Simulation summary

crystal  space group  system  experimental value  theory  remark  result
W2SrO6  C2/m  (010) face, 8.8-Å-thick slab  -  DFT-PBEsol  -  computed band gap Eg 1.55 eV
Al3CuRu  I4mm  (110) face, 4.4-Å-thick slab  -  DFT (r2SCAN)  -  E_vac − EF 4.60 eV
orthorhombic CuSrO2  -  (100) face, 5.4-Å-thick slab  bulk CuSrO2 (Cmcm): band gap = 1.42 eV (single crystal, 300 K, polarized absorption)  HISS  -  computed band gap Eg 0.00 eV
Au2Cu3Zn3  Pmmm  neutral Zn-on-Au antisite, 32-atom cell, from the pure elements  -  hybrid DFT (HSE06)  doubtful: it includes the strain energy of another functional's geometry  E_form 0.30 eV
CuCo2Ta  P4/mmm  neutral Ta on the Co site, 32-site supercell  -  HISS  -  mean density of states in a window of roughly ±0.4 eV centred on EF 0.241 states/eV per atom
Ni8Pt  I4/mmm  (100) face, 7.5-Å-thick slab  -  DFT-PBEsol  -  E_vac − EF 4.65 eV
Pb3ZnS3Se  Amm2  -  -  DFT (r2SCAN)  -  computed band gap Eg 0.32 eV
Al5NiCo4  P4/mmm  (110) face, 8.0-Å-thick slab  -  HSEsol  -  computed band gap Eg 0.00 eV
CuHf4Si  P4/mcc  neutral O interstitial, relative to the pure elements, supercell of 24 atoms  -  SCAN+rVV10  doubtful: it includes the strain energy of another functional's geometry  E_form -4.78 eV
Cu2MnRb2Te4  C2/m  -  -  DFT (r2SCAN)  -  shortest interatomic distance 2.540 Å
Al4CuAg5  Pm  Mg on the Ag site (site 4 of 5), substitution level 1/20  -  DFT-PBEsol  -  substitution energy E_sub 0.07 eV
AlZnY4  -  (101) slab, thickness of about 10 Å, with substitution of the outermost Y by Sc  -  DFT (r2SCAN)  -  computed band gap Eg 0.00 eV
Zn3Cd3S2Te2Se2  Pm  -  -  DFT (r2SCAN)  -  volume per atom 26.4 Å³/atom
uranium trisilicide (USi3)  Pm-3m  Gd on the U site, substitution level 1/8  -  DFT-PBEsol  -  mean density of states in a window of roughly ±0.4 eV centred on EF 0.808 states/eV per atom; spin polarisation near the Fermi level -0.03 %; net spin magnetisation per cell 6.867 μB; maximum local spin moment 6.786 μB
Li3SbNi2O6  C2/m  neutral Li interstitial, 36-atom cell, from the pure elements  -  r2SCAN+rVV10  doubtful: it includes the strain energy of another functional's geometry  E_form 0.91 eV
Mg2AgAlS4  I-42m  Cu substituting for Mg, 1 in 10  -  DFT (r2SCAN)  -  computed max. energy gap near EF 2.556 eV; computed occupied-unoccupied gap 0.253 eV
Hf6C5O  C2/m  -  -  DFT-PBEsol  -  frequency of the lowest Γ-point optical mode (negative values denote imaginary frequencies) 127.8 cm⁻¹
Cd3Hg3SeTe5  P1  neutral Cd vacancy (site 3 of 3), 24-atom cell, from the pure elements  -  PET-OMat-S (machine-learned potential)  -  E_form 2.25 eV
In2Al2AsSb3  P3m1  (11-20) surface, 11.0 Å film  -  hybrid DFT (HSE06)  -  VBM depth below vacuum 5.18 eV
Al5CuNi2Ti2  P4/mbm  (100) face, 8.7-Å-thick slab  -  HSE12  -  computed band gap Eg 0.00 eV
In4Al2N3P3  Cm  S substituting for P (next to 2 Al and 2 In), 1 in 9  -  DFT (r2SCAN)  -  substitution energy E_sub -1.38 eV
Ga9Al16Pb2P18As9  Cm  far pair  -  DFT (r2SCAN)  doubtful: the cell, or its vacuum, may be too small for this result  pair interaction energy E_int (negative values indicate attraction) -0.221 eV
ZnBeMgTe3  P3m1  (11-20) face, 6.4-Å-thick slab  -  HISS+SOC  -  VBM depth below vacuum 6.05 eV
SnInScF6  P3  freestanding sheet, 1L  -  rVV10  doubtful  electron affinity χ 3.81 eV
Ag3PtNiY3  P-62c  -  -  WC  doubtful: it includes the strain energy of another functional's geometry  formation energy from the elements -0.54 eV per atom
α-tellurium dioxide  P41212  P on the Te site, substitution level 1/8  -  r2SCAN+rVV10  -  net spin magnetisation per cell 1 μB; maximum local spin moment 0.061 μB
Ge5Si2C  Cmm2  As on the C site, substitution level 1/4  -  HISS  -  mean density of states in a window of roughly ±0.4 eV centred on EF 0.140 states/eV per atom
Co6Hf2B  Fm-3m  -  -  N12  doubtful: it includes the strain energy of another functional's geometry  formation energy from the elements -0.53 eV per atom
lead(IV) oxide (PbO2)  Pnma  -  -  DFT-PBEsol  -  mean density of states in a window of roughly ±0.4 eV centred on EF 0.571 states/eV per atom
Ge11Si5  P1  C substituting for Ge (site 1 of 11), 1 in 44  -  GFN1-xTB (tight binding)  -  computed max. energy gap near EF 0.226 eV; computed occupied-unoccupied gap 0.226 eV
Sn2Zr6O  P4/mnc  neutral Sn vacancy, relative to the pure elements, supercell of 36 atoms  -  DFT-PBEsol  -  E_form 4.04 eV
lutetium oxyorthosilicate (Lu2SiO5)  P21/c  Hf on the Lu site (site 2 of 2), substitution level 1/8  -  vdW-DF-cx  doubtful: differences from other cells or methods may come from unequal k-meshes, smearings or other settings  maximum local spin moment 0.519 μB